Simulation summary

| Compound | Space group | Case | Functional | Remark | Highest phonon wavenumber at q = 0 (without LO–TO splitting) [1/cm] | experiment |
|---|---|---|---|---|---|---|
| KAgF6 | R-3m, No. 166 | P = 1.5 GPa | DFT (LDA) | without LO-TO splitting | 646 | - |
| B2 rhodium aluminide | - | under biaxial strain of -3% in the (110) plane | HSE03 | without LO-TO splitting | 348 | - |
| Ga2Se2Te | R3m, No. 160 | lattice fixed to that of Sb2Se2Te | rVV10 | without LO-TO splitting | 170 | - |
| FeSi (iron monosilicide) | Pm-3m, No. 221 | under biaxial strain of +1% in the (111) plane | hybrid DFT (HSE06) | without LO-TO splitting | 354 | unstrained FeSi (cubic, P213): highest zone-centre phonon 466 cm⁻¹ (single crystal, 20 K, infrared reflectivity with Kramers-Kronig analysis) |
| Hf3Ru | Immm, No. 71 | - | DFT (r2SCAN) | without LO-TO splitting | 191 | - |
| InGa3AsBi3 | Amm2, No. 38 | lattice fixed to that of InAl3AsBi3 | MACE-MPA-0 (machine-learned potential) | without LO-TO splitting | 201 | - |
| beta-vanadium(V) oxide | - | - | HSE06+D3(BJ) | without LO-TO splitting | 1160 | highest zone-centre phonon 1017 cm⁻¹ (powder, Raman spectroscopy) |
| RbBiSe2 | R-3m, No. 166 | - | DFT (PBEsol) | without LO-TO splitting | 159 | - |
| In3GaSe3S | Cm | at 6 GPa | rVV10 | without LO-TO splitting | 295 | - |
| Pb2CaSbBr2Cl | P4/mmm, No. 123 | - | rev-vdW-DF2 | without LO-TO splitting | 180 | - |
| SrAlGaB2O7 | R3, No. 146 | +3% biaxial (0001) strain at constant perpendicular cell length | MACE-MPA-0 (machine-learned potential) | without LO-TO splitting | 1178 | - |
| InGa2As2Sb | P3m1, No. 156 | - | PET-OMat-S (machine-learned potential) | without LO-TO splitting | 233 | - |
| Be4ZrTi | Immm, No. 71 | under biaxial strain of -0.5% in the (001) plane | DFT (PBEsol) | without LO-TO splitting | 635 | - |
| Pb4Se2STe | Cm, No. 8 | under uniaxial strain of +1% in the [001] direction | DFT (PBEsol) | without LO-TO splitting | 172 | - |
| Ag2HgSnS2Se2 | Fmm2 | - | PET-OMAD-S (machine-learned potential) | without LO-TO splitting | 305 | - |
| Sn2Ge4SiC | Fmm2, No. 42 | uniaxial [001] strain of +2.4%, laterally clamped | hybrid DFT (HSE06) | without LO-TO splitting | 556 | - |
| Mg3ZnSe4 | P4/mmm | - | SevenNet-l3i5 (machine-learned potential) | without LO-TO splitting | 211 | - |
| Sr2Au2ZnSi5 | Amm2, No. 38 | under uniaxial strain of -0.5% in the [100] direction | MACE-MPA-0 (machine-learned potential) | without LO-TO splitting | 325 | - |
| rutile VO2 | P42/mnm | at 2.5 GPa | SevenNet-l3i5 (machine-learned potential) | without LO-TO splitting | 721 | VO2 (low-temperature phase, P21/c) at ambient pressure: highest zone-centre phonon 710 cm⁻¹ (infrared-active, E perpendicular to a_m, infrared spectroscopy) |
| TaNi6Cd | P4/mmm, No. 123 | lattice fixed to that of TaNi6In | MACE-MPA-0 (machine-learned potential) | without LO-TO splitting | 244 | - |
| MgPb2Br5Cl | Cm, No. 8 | - | PET-OMat-S (machine-learned potential) | without LO-TO splitting | 277 | - |
| YZnPO | R-3m, No. 166 | [1-100], [11-20] shear strain component = +2.25% | hybrid DFT (HSE06) | without LO-TO splitting | 477 | - |
| NbMoRuPt | Ama2, No. 40 | - | SevenNet-0 (machine-learned potential) | without LO-TO splitting | 287 | - |
| CaGaAlTe4 | P4/nbm, No. 125 | - | PET-OMat-S+D3(BJ) (machine-learned potential) | without LO-TO splitting | 326 | - |
| NbInO2 | R-3m | - | DFT (PBEsol) | without LO-TO splitting | 497 | - |
| MgZnGeO4 | Imma, No. 74 | - | DFT (PBEsol) | without LO-TO splitting | 686 | - |
| LiBa2TiO6 | Fm-3m, No. 225 | - | MACE-MPA-0 (machine-learned potential) | without LO-TO splitting | 591 | - |
| Ti2Ni | I4/mmm, No. 139 | - | EAM (force field) | without LO-TO splitting | 272 | - |
| D022 NbAl3 | I4/mmm | -1% uniaxial strain along [100] | DFT (PBEsol) | without LO-TO splitting | 364 | - |
| AgAlS2 | P3m1 | - | DFT (LDA) | without LO-TO splitting | 453 | - |
| Ta8Si3C | P422, No. 89 | - | DFT (r2SCAN) | without LO-TO splitting | 473 | - |
| CdHgS2 | P-4m2 | at 2 GPa | optB88-vdW | without LO-TO splitting | 288 | - |